Calculated properties

| compound | symmetry | case | theory | result | expt. |
|---|---|---|---|---|---|
| intermetallic BaAcTl2 | P4/mmm | - | DFT (r2SCAN) | density 8.66 g/cm³; energy above competing phases 13 meV/atom; cohesive energy 2.94 eV/atom; states at Fermi level 0.74 per eV per atom | - |
| elpasolite Cs2NaBiF6 | Fm-3m | - | an optimally tuned hybrid (PBE-based) | tuned share of exact exchange at short range 41.9 %; spread of the Wannier function that it's tuned on 5.08 Å² | - |
| AlB2-type BaGa2 | - | - | r2SCAN+rVV10, from the optical spectrum | plasma energy of the free electrons 2.94 eV | - |
| intermetallic Tc2Be | I4/mcm | - | isotropic Eliashberg theory in PBEsol | superconducting temperature by isotropic Eliashberg theory 1.6 K | - |
| intermetallic Ga4Al6Sn | I4/mmm | - | DFT (r2SCAN) | formation energy 0.10 eV/atom | - |
| NbS2Cl2 | C2/m | - | r2SCAN+rVV10 | hole mass in the heaviest direction 11.18 mₑ; holes' distance to the next band at their edge 1.14 eV; electrons' least distance to the next band, among the states near their edge 0.44 eV; holes' least distance to the next band, among the states near their edge 0.89 eV; mean hole mass within the layers 3.92 mₑ | - |
| tetragonal PbTiO3 | P4mm | temperature: 300, bands: hse06, carriers: holes, doping: 19 | strained cells' stresses (r2SCAN) | longitudinal modulus, as AMSET was given it 131 GPa | - |
| La2CuSBr5 | Cm | temperature: 300 | Boltzmann equation in PET-MAD, on a structure that the potential relaxed and DFT didn't | mean lattice thermal conductivity at 300 K by the Boltzmann equation in a learned potential 1.31 W/(m K); lattice thermal conductivity in its best direction at 300 K by the Boltzmann equation in a learned potential 1.92 W/(m K); lattice thermal conductivity in its worst direction at 300 K by the Boltzmann equation in a learned potential 0.60 W/(m K); ratio of the best direction's lattice thermal conductivity to the worst's at 300 K by the Boltzmann equation in a learned potential 3.18; mean lattice thermal conductivity with one isotope of each element at 300 K by the Boltzmann equation in a learned potential 1.31 W/(m K); mean width of the phonons, as a share of their frequency, at 300 K by the Boltzmann equation in a learned potential 3.1 % | - |
| matlockite (PbClF) | P4/nmm | - | DFT (r2SCAN) | change of the mean refractive index with pressure 11.04 10⁻³ per GPa; largest stress-optic coefficient 29.29 per TPa; largest acousto-optic figure of merit for longitudinal sound 31.3 10⁻¹⁵ s³/kg | - |
| intermetallic FeAu3 | P4/mmm | - | DFT (r2SCAN) | net magnetic moment 0.00 μB/atom | FeAu3 (alloy, Fm-3m): saturation moment per atom = 0.725 μB |
| gold mercury phosphide (AuHgP) | F-43m | - | r2SCAN+rVV10 | calculated band gap 0.00 eV | - |
| sodium palladium hydride (NaPd2H2) | I4/mmm | - | DFT (r2SCAN) | density 7.22 g/cm³; cohesive energy 2.95 eV/atom; states at Fermi level 0.173 per eV per atom | - |
| intermetallic MgPtHg8 | P4/mmm | nonmagnetic calculation | DFT (r2SCAN) | formation energy 0.03 eV/atom | - |
| zirconium antimonide (Zr4Sb3) | I-43d | - | PBEsol, quasi-harmonic to first order | mean linear thermal expansion at 300 K by PBEsol 9.4 10⁻⁶/K; mean linear thermal expansion from 300 to 1000 K by PBEsol 9.8 10⁻⁶/K; mean Grüneisen parameter at 300 K by PBEsol 1.78; thermal pressure coefficient at 300 K by PBEsol 3.22 MPa/K | - |
| intermetallic ZrPb | P4/mmm | - | DFT (r2SCAN) | net magnetic moment 0.00 μB/atom | - |
| tin arsenide (Sn3As4) | R-3m | - | r2SCAN+rVV10 | calculated band gap 0.00 eV | - |
| SrBeO2 | Cmce | - | DFT (r2SCAN) | volume 11.4 Å³/atom | - |
| Heusler Rh2CuSn | Fm-3m | element: Sn | r2SCAN, harmonic | root-mean-square displacement of Sn along one axis at 298 K by r2SCAN 0.068 Å | - |
| HfCuSiAs | P4/nmm | - | DFT (r2SCAN) | volume 15.9 Å³/atom | - |
| sodium bismuth sulfide (NaBiS2) | Fd-3m | - | r2SCAN+rVV10 | volume 23.4 Å³/atom | - |
| thallium oxide (Tl2O) | R-3m | - | HSE06+D3 | volume 21.6 Å³/atom | volume = 22.51 Å³/atom (diffraction) |
| fischesserite Ag3AuSe2 | - | - | hybrid DFT (HSE06) | calculated band gap 0.96 eV | band gap = 0.9 eV (powder, diffuse reflectance) |
| orthorhombic GeS | - | - | hybrid DFT (HSE06) | calculated band gap 1.76 eV | band gap = 1.6 eV |
| LiIn(CO3)2 | R-3 | - | hybrid DFT (HSE06) | formation energy -1.66 eV/atom | - |